Se (space group P3121) was studied in PET-OMat-S+D3(BJ) (machine-learned potential), where its lowest zone-centre optic mode frequency (negative when imaginary) equals 114.7 cm⁻¹.

hafnium zirconate (HfZrO4) (space group P-4m2) (+4.5% (001) biaxial strain) was studied in r²SCAN, where its calculated VBM–CBM gap equals 3.83 eV.

In6ZrBa (space group P4/mmm) was studied in revPBE, where its near-Fermi-level density of states (DOS, window half-width ≈ 0.2 eV) equals 0.558 states/eV per atom.

A sheet of GeBi2S2Te2 was studied in HSE06 (remark: doubtful: the step to a band edge, which was taken from another method's bands, may not hold here), where its VBM depth below vacuum equals 5.34 eV.

Within PET-OMat-S (machine-learned potential), Mo3ZrCr4N8 (space group Cm) (-1.2% uniaxial strain parallel to [010]) is found to have an E(ε) − E(0) of 1.503 meV per atom and a tension-positive uniaxial stress of -4.193 GPa.

TaWHf2O8 (space group Cmmm) (-1% (001) biaxial strain) was studied in SevenNet-l3i5 (machine-learned potential), where its cell volume per atom equals 12.5 Å^3/atom.

Ag3CuS2 (space group Ibam) was studied in HSE06, where its calculated E_g (direct) equals 2.272 eV. When Ag3CuS2 (jalpaite, I41/amd) is measured, the optical gap is 1.05 eV (optical reflectance).

MnBi2Te4 (space group R-3m) was studied in r²SCAN, where its largest atomic spin magnetic moment equals 4.364 μ_B. Experimentally, MnBi2Te4 (R-3m) has an ordered moment of 4.04 μB (for Mn, 10 K, neutron powder diffraction).

Within PBE+D3(BJ), ZrSnTiSe6 (space group Cm) is found to have a crystal density of 5.684 g/cm3, a mean nearest-neighbour (NN) spacing of 2.612 Å, a cell parameter a of 19.51 Å, a b-axis lattice constant of 3.699 Å, a lattice parameter c of 5.925 Å and an angle β between the conventional lattice vectors a and c of 90.65 °.

MnW (space group P4/mmm) was studied in GGA-PBEsol, where its net spin moment equals 0.00 Bohr magnetons per atom.

corundum-type Ta2Mg4O9 (+2.4% biaxial (11-20) strain at constant perpendicular cell length) was studied in r²SCAN, where its calculated VBM–CBM gap equals 4.76 eV.

Si5CGe4 (space group R3m) (+1% (0001) biaxial strain) was studied in GGA-PBEsol, where its cell volume per atom equals 19.3 Å^3/atom.